Simulation summary

## SrMgZn [P4/nmm, #129]
r2SCAN+rVV10+SOC results
volume: 27.7 Å³ per atom

## Pd<sub>2</sub>Ag<sub>5</sub> [C2/m, #12]
SOGGA results
volume: 15.7 Å³ per atom

## Sn<sub>2</sub>BiSbSe<sub>2</sub>S<sub>3</sub> [Cm, #8]
PBEsol results
volume: 26.3 Å³ per atom

## In<sub>2</sub>Al<sub>2</sub>NP<sub>3</sub> [P3m1, #156]
CHGNet 0.3.0 (machine-learned potential) results
volume: 20.7 Å³ per atom

## Pt<sub>3</sub>Ag<sub>2</sub> [I4/mmm, #139]
MACE-MPA-0 (machine-learned potential) results
volume: 16.4 Å³ per atom

## Al<sub>3</sub>N<sub>2</sub>As [Cmc2<sub>1</sub>, #36]
PBEsol results
volume: 13.4 Å³ per atom

## BeGaSiN<sub>3</sub> [Cc, #9]
SevenNet-l3i5 (machine-learned potential) results
volume: 9.5 Å³ per atom

## MgZrNi<sub>2</sub> [Fm-3m, #225]
r²SCAN results
volume: 14.9 Å³ per atom

## Ca<sub>3</sub>PtAl<sub>3</sub>Sn<sub>2</sub> [P-62m, #189]
PET-MAD-S 1.6 (machine-learned potential) results
volume: 22.6 Å³ per atom

## Ga<sub>6</sub>P<sub>5</sub>As [C2, #5]
r2SCAN+D3(BJ)-ATM results
volume: 20.4 Å³ per atom

## AgInSe<sub>2</sub> [R3m, #160]
r²SCAN results
volume: 28.3 Å³ per atom
observed: AgInSe2 (I-42d): volume = 27.27 Å³/atom (diffraction)

## RuCo<sub>3</sub> [P-3m1, #164]
r²SCAN results
volume: 11.6 Å³ per atom

## In<sub>5</sub>Ga<sub>3</sub>P<sub>4</sub>As<sub>4</sub> [Cm, #8]
PBEsol results
volume: 24.6 Å³ per atom

## Ta<sub>5</sub>Nb<sub>3</sub>N<sub>6</sub> [C2/m, #12]
PET-OMat-S (machine-learned potential) results
volume: 12.1 Å³ per atom

## Y<sub>2</sub>Ni<sub>2</sub>Sn [P2/m, #10]
PET-OMat-S (machine-learned potential) results
remark: doubtful: it relaxed to a cell whose proportions differ from the given one's by over 8%
volume: 20.3 Å³ per atom

## Mg<sub>4</sub>PdBi [C2/c, #15]
PBEsol results
volume: 22.4 Å³ per atom